Calculated properties

r2SCAN+D3(BJ) run on Zr2S3Se [C2/m] (remark: without LO-TO splitting) finished: highest-frequency Γ mode without LO–TO splitting = 331 cm-1
HISS run on Sr5CaMg2Ag4 [No. 139], constrained to the BaSr5Mg2Ag4 lattice finished: calculated band gap = 0.00 eV
HSE06 run on HfFe4Pd [F-43m], +2.25% shear strain between [110] and [001] finished: density of electronic states g(E) within roughly 0.2 eV on either side of the Fermi level = 0.462 states/eV per atom, spin polarization ratio near the Fermi energy = -27.90 %, maximum local spin moment = 3.052 μB, energy difference ΔE with respect to the unstrained lattice = 1.690 meV/atom, τ = 1.865 GPa
vdW-DF-cx run on Mn2GeS4 [No. 121] finished: total magnetic moment per atom = 0.00 Bohr magnetons per atom
HSE06 run on MgAgGaSe2S [No. 1] finished: formation energy from the elements = -0.87 eV/atom
mBEEF run on La7Al [No. 225] finished: density of electronic states g(E) within roughly 0.2 eV on either side of the Fermi level = 1.247 states/eV per atom
rev-vdW-DF2 run on ReAlB4 [No. 191] (remark: doubtful: it includes the strain energy of another functional's geometry) finished: formation energy from the elements = 0.07 eV/atom
PET-OMat-S (machine-learned potential) run on Eu2Fe4AsP3 [No. 38] finished: formation energy from the elements = -0.83 eV/atom
r2SCANh run on FrScTe2 [No. 194] finished: calculated band gap = 1.72 eV
RPA@r2SCAN run on HgGeF6 [No. 148] (remark: doubtful: it includes the strain energy of another functional's geometry) finished: formation energy from the elements = -2.17 eV/atom
r2SCAN run on NbPt2 [No. 139] finished: V/N = 16.2 Å^3/atom [expt.: NbPt2 (Immm): volume 15.60 Å³/atom (diffraction)]
r2SCAN+D3(BJ) run on Ti2Sn3S7Se3 [P3m1], +0.75% uniaxial strain along [11-20] (remark: doubtful) finished: V/N = 22.5 Å^3/atom
PBEsol run on TiMoPtCu [No. 47] (remark: without LO-TO splitting) finished: highest-frequency Γ mode without LO–TO splitting = 282 cm-1
SOGGA run on MoW5Ru2C2N2 [No. 5] finished: formation energy from the elements = -0.06 eV/atom
PBEsol run on Ra2LaMoO6 [No. 225] finished: lowest zone-center optical phonon frequency (negative if imaginary) = -40.17 cm-1
MS-PBEl run on Zr2N [No. 164] finished: V/N = 16.4 Å^3/atom
r2SCAN+D4+SOC run on Ba3SrCd2S6 [Cm] finished: calculated band gap = 2.62 eV
r2SCAN run on Zr2NbCN [No. 5] finished: V/N = 14.1 Å^3/atom
GAM run on arsenopyrite-type IrN2, +1.5% axial strain in the [100] direction finished: energy difference ΔE with respect to the unstrained lattice = 3.422 meV/atom, uniaxial tensile stress (negative in compression) = 7.984 GPa
PBEsol run on RhBiS [No. 198] finished: bulk modulus B = 129 GPa
DD-r2SCANH run on H3BOF4 [No. 2], under an applied pressure of 1.5 GPa finished: calculated band gap = 14.82 eV
evGW0@r2SCAN run on FeGe2 [No. 136] finished: calculated band gap = 0.66 eV [expt.: FeGe2 (I4/mcm): band gap 0 eV (metallic, no gap)]
r2SCAN+rVV10 run on WCuNi2 [No. 119], constrained to the WPtNi2 lattice finished: density of electronic states g(E) within roughly 0.2 eV on either side of the Fermi level = 0.873 states/eV per atom, mean carrier speed at the Fermi energy = 2.268 10⁵ m/s, maximum local spin moment = 0.000 μB
SCAN+rVV10 run on BeCd2O3 [No. 44] finished: V/N = 12.3 Å^3/atom
HSE06 run on BaSr3Cl4I4 [I4mm] finished: me* = 0.45 m0
r2SCAN+D3(BJ) run on HfSnS4 [No. 164], biaxial ε∥ = +1.5%, (0001) plane finished: unit cell dimension a = 3.693 Å, lattice parameter c = 11.71 Å, density ρ = 5.109 g/cc, average nearest-neighbor distance ⟨dNN⟩ = 2.565 Å, shortest Sn–neighbor distance in the first coordination shell = 2.578 Å, longest Sn bond length in the first coordination shell = 2.578 Å
r2SCAN+D3(BJ)-ATM run on Hf2SiGe3N8 [No. 12] finished: formation energy from the elements = -0.67 eV/atom
TM run on SnB2TiS6 [No. 148], biaxial ε∥ = +1%, (0001) plane finished: V/N = 19.9 Å^3/atom
SCAN run on CrFeCoPb [No. 216] (remark: doubtful: the cells may be in different spin or electronic states, so their differences needn't come from the stated change) finished: total magnetic moment per atom = 1.23 Bohr magnetons per atom
SCAN run on W4Se3STe4 [No. 8] (remark: doubtful: it includes the strain energy of another functional's geometry) finished: enthalpy of mixing ΔH_mix from the Pm end members WSeTe and WSTe = 1.888 meV/atom
LDA+SOC run on Mg2NbN3 [C2/c] finished: calculated band gap = 1.22 eV
HSE06+D3 run on H2P2ZrO6 [P-3m1] (remark: doubtful: two programs disagree under rVV10) finished: lattice parameter c = 5.517 Å [expt.: a = 5.418, c = 5.579 Å (diffraction)]